Computed values

formula & symmetry & case & method & E$_{form}$ [eV/atom] & observed \\
\hline
B1 N36 Ti9 Zr27 & Cm, monoclinic & no spin & r2SCAN & -1.84 & - \\
Ir1 Mg1 Sb1 & F$\bar{4}$3m, cubic & - & r2SCAN & -0.45 & - \\
Na1 Nb6 Se8 & P$\bar{3}$, trigonal & - & r2SCAN & -1.04 & - \\
CuC$_6$O$_2$NH$_4$ & P2$_1$/c, monoclinic & - & r2SCAN+rVV10 & -0.23 & - \\
La3 O6 Rh1 & R$\bar{3}$, rhombohedral & - & r2SCAN & -2.99 & - \\
N6 Zr5 & P6$_3$/mcm, hexagonal & - & r2SCAN & -1.76 & - \\
Ga1 In1 O6 Zn3 & R3m, rhombohedral & - & r2SCAN & -1.78 & - \\
Cs2Rb4O & I4/mmm & - & r2SCAN & -0.45 & - \\
Y4SbO4(PO4)3 & P1 & no spin & r2SCAN & -3.02 & - \\
Na1 O8 V4 & Cm, monoclinic & - & r2SCAN+U & -2.44 & - \\
C1 Ge3 Zr5 & P6$_3$/mcm, hexagonal & - & r2SCAN & -0.96 & - \\
α-Fe$_6$Ga$_5$ & - & - & r2SCAN & -0.11 & - \\
Ba3Mo2O7 & I4/mmm & - & HSE06 & -2.48 & - \\
FePt3Sb8 & P2/m & - & r2SCAN & -0.37 & - \\
Au1 La1 Sb2 & P4/nmm, tetragonal & - & r2SCAN & -0.87 & - \\
Nb1 Se1 Te1 & R3m, rhombohedral & - & r2SCAN+rVV10 & -0.77 & - \\
kappa-phase Hf$_9$Mo$_4$B & - & - & r2SCAN & -0.20 & - \\
Mn2Ga3 & I4/mmm & - & r2SCAN & -0.12 & - \\
Mg3 Se1 Te2 & Cc, monoclinic & - & r2SCAN & -1.19 & - \\
Rh1 Sb1 Zr1 & F$\bar{4}$3m, cubic & - & r2SCAN & -1.14 & - \\
Hf2ZnN & Cmcm & - & r2SCAN & -1.09 & - \\
Fe2CoSn & F-43m & - & r2SCAN & 0.07 & - \\
UCo5 & R-3m & no spin & r2SCAN & 0.24 & - \\
full-Heusler Ru$_2$TiSi & - & - & r2SCAN & -0.97 & - \\
orthorhombic platinum silicide & Pnma, orthorhombic & - & r2SCAN+rVV10 & -0.69 & formation enthalpy -120 kJ/mol (298.15 K) \\
Al8 N1 Sb7 & C2, monoclinic & - & r2SCAN+rVV10 & -0.28 & - \\
Lu2MnTiO6 & P21/c & - & r2SCAN+U & -3.38 & - \\
Hf8NbTe7Se32 & C2/m & - & vdW-DF-cx & -0.69 & - \\
arsenic(V) oxide & P4$_1$2$_1$2, tetragonal & - & r2SCAN & -1.19 & As2O5 (amorphous): formation enthalpy -925 kJ/mol (298.15 K) \\
Co2Ni3 & R-3m & - & r2SCAN & 0.01 & - \\
S1 Se2 Sm2 & Pnma, orthorhombic & - & r2SCAN+rVV10 & -2.31 & - \\
LaScSe3 & Pnma & - & HSEsol & -2.15 & - \\